* Cs2 O3 Pb2 (R-3m): r2SCAN mean atomic volume 27.4 Å³/atom
* C1 Ga3 Ge1 N3 (Pm), under 1.5 GPa: PBEsol mean atomic volume 11.4 Å³/atom
* Al1 Li1 Mo1 Os1 (F-43m), (001) in-plane biaxial strain of +2.4%: LDA mean atomic volume 13.7 Å³/atom
* zinc germanate (Pbam): r²SCAN+rVV10 mean atomic volume 9.7 Å³/atom; vs experiment: Zn2GeO4 (R-3): volume = 13.41 Å³/atom (diffraction)
* Au1 Ga2 Mg4 Pt3 (C2), (001) in-plane biaxial strain of +2%: PBEsol mean atomic volume 18.0 Å³/atom
* C1 Ge1 Pb4 Sn2 (R3m): PET-OMAD-S (machine-learned potential) mean atomic volume 31.5 Å³/atom
* Al2 Ge1 S1 (I-42d), (110) in-plane biaxial strain of -0.5%: PBE0+SOC mean atomic volume 21.8 Å³/atom
* Hg2 Pb1 Te4 Zn1 (Pmm2): PBE0 mean atomic volume 36.3 Å³/atom
* zinc-blende gallium nitride, -3% uniaxial strain parallel to [111]: r2SCAN mean atomic volume 11.2 Å³/atom; vs experiment: unstrained GaN (P63mc): volume = 11.52 Å³/atom (diffraction)
* tungsten trioxide (Pbcm), -1.5% uniaxial strain parallel to [100]: PET-OMat-S (machine-learned potential) (remark: doubtful) mean atomic volume 14.2 Å³/atom; vs experiment: unstrained WO3 (P21/c): volume = 13.22 Å³/atom (diffraction)
* Mg1 Se2 Zn1 (R-3m), (10-10) in-plane biaxial strain of -1.2%: r2SCAN mean atomic volume 19.3 Å³/atom
* Tl2Pb2S3 (C2/m), -2% biaxial strain in the (001) plane: r²SCAN+rVV10 mean atomic volume 27.2 Å³/atom
* In1 N1 Y2 Zr1 (P4/mmm): TM mean atomic volume 20.6 Å³/atom
* CsAuZnTe2 (Cmme): PBEsol mean atomic volume 33.4 Å³/atom
* BaCuSn3 (I4mm), +0.5% biaxial strain in the (100) plane: HSE06 mean atomic volume 26.8 Å³/atom
* NiAs-type titanium arsenide, under 2 GPa: r2SCAN mean atomic volume 17.4 Å³/atom